MACE-MPA-0 (machine-learned potential) gives RuAl2 (I4/mmm) (-1% biaxial strain in the (001) plane) an energy relative to the unstrained structure of 2.861 meV/atom and a half-trace of the in-plane stress tensor (compression negative) of -3.392 GPa.
PBEsol gives Zr₂Ti₂NbN₅ (Immm, #71) an atomic volume of 10.6 Å3/atom.
WC gives chalcopyrite zinc germanium diphosphide (I4̄2d, #122) (+1% uniaxial strain along [001]) a calculated minimum direct band gap of 1.333 eV. In the lab, unstrained ZnGeP2 (I-42d) shows a smallest direct gap of 2.39 eV (300 K, reflectance spectra).
PBE+D3 gives Cs2Te (P63/mmc) a bulk elastic modulus of 13 GPa.
PET-OMat-S (machine-learned potential) predicts that orthorhombic magnesium silicon nitride (Pna2₁, #33) (+2.4% biaxial strain in the (010) plane, other dimensions held) has an energy relative to the unstrained structure of 14.35 meV/atom and a half-trace of the in-plane stress tensor (compression negative) of 8.491 GPa.
B3PW91 predicts that 2H-tungsten(IV) selenide (+3% shear strain between [1-100] and [0001]) has a calculated E_gap of 1.79 eV. In the lab, unstrained WSe2 (P63/mmc) shows a band gap of 1.2 eV (indirect).
r2SCAN+D3(BJ) gives In₄S₃Te₃ (C2/m, #12) a mass density of 5.597 g cm⁻³, a mean nearest-neighbour distance of 2.664 Å, a lattice parameter a of 19.98 Å, a length of lattice vector b of 3.961 Å, a cell length c of 7.074 Å and a ∠(a, c) of the conventional cell of 96.06 deg.
PBEsol gives MgZn₃O₄ (Pc, #7) a calculated E_gap of 1.27 eV. Experiment gives MgZn3O4 (alloy, P63mc) a band gap of 3.83 eV (film, optical absorption).
vdW-DF-cx predicts that nickelous chloride (NiCl₂) (P3̄m1, #164) has a calculated E_gap of 0.79 eV. Measurements on NiCl2 (R-3m) find a band gap of 4.7 eV.
Stillinger-Weber (force field) predicts that CdHg₄Te₅ (Imm2, #44) has an atomic volume of 33.8 Å3/atom.
PBE gives Sn₄SiGe₃ (P3m1, #156) a DOS within ~0.2 eV of E_F of 0.035 states/eV per atom.
PBEsol gives Pb2HfTiO6 (I4mm) (-2% biaxial strain in the (100) plane) an atomic volume of 12.8 Å3/atom.